Computed values

cubic perovskite rubidium manganese fluoride, +1% [110] uniaxial strain / LDA / net magnetic moment 0.00 μB per atom
In2NAs in I-42d / PBEsol / volume 20.8 Å³ per atom
Pb2F2ClBr in No. 99, +3% [100] uniaxial strain, lateral dimensions fixed / PBE / hole mass (harmonic mean over directions) 1.350 m_e / energy relative to the unstrained cell 4.192 meV/atom / uniaxial stress, positive in tension 1.932 GPa
ordered PbS0.5Se0.5, two-dimensional structure / r2SCAN / ionization potential 4.41 eV
BaSr3Si4N8 in No. 8, ε_biax = +3% in the (001) plane / PBEsol / mean electron effective mass 0.39 electron masses
ordered AlP0.75As0.25 in No. 6 / r2SCAN / mean distance from the Al site to its 4 nearest neighbours 2.392 Å
ordered Si1.5Ge0.5C in No. 156 / PET-OMAD-S (machine-learned potential) (remark: without LO-TO splitting) / highest zone-center phonon frequency 866 cm⁻¹
CrTaNbC3 in No. 107 / LDA / density 9.929 g/cm³ / mean distance to the nearest neighbour 2.080 Å / lattice constant a 3.064 Å / lattice constant c 12.89 Å / mean distance from the Cr site to its 6 nearest neighbours 2.141 Å
TaWSSe3 in P3m1 / PBE+D3(BJ) / formation energy -0.76 eV per atom
RuRhAl2 in No. 123, +1% [110] uniaxial strain / PBE / volume 13.6 Å³ per atom
β-tin silicon in No. 141 / MACE-MPA-0 (machine-learned potential) / volume 15.2 Å³ per atom [experiment: Si (Fd-3m): volume = 20.02 Å³/atom (diffraction)]
PtPdTe2S2 in No. 10 / PBEsol / formation energy -0.36 eV per atom